zinc-blende SrO [F-43m]
functional: r2SCAN+D3(BJ)
average volume per atom: 21.5 Å3/atom
expt.: SrO (Fm-3m): volume 14.99 Å³/atom (diffraction)

Sn4AuAgCa6 [I4/mmm, tetragonal]
functional: HSEsol
average volume per atom: 26.1 Å3/atom

SeO2 (selenium dioxide) [Fdd2, orthorhombic]
functional: PET-OMat-S+D3(BJ) (machine-learned potential)
remark: doubtful: it relaxed to a cell whose proportions differ from the given one's by over 8%
average volume per atom: 14.1 Å3/atom
expt.: SeO2 (P42/mbc): volume 14.75 Å³/atom (286 K, diffraction)

Rb2PdSe2 [Immm]
functional: PBEsol
average volume per atom: 28.7 Å3/atom

LiNa3Se2 [P-4m2, tetragonal]
functional: PBEsol
average volume per atom: 24.0 Å3/atom

Ni2BaSbAs [I4mm, tetragonal]
functional: HSE06
average volume per atom: 21.7 Å3/atom

Al2ScCNO [R-3m, rhombohedral], uniaxially strained by -3% along [11-20]
functional: PBEsol
average volume per atom: 10.9 Å3/atom

Nowotny–Juza lithium zinc arsenide
functional: PBEsol
average volume per atom: 17.0 Å3/atom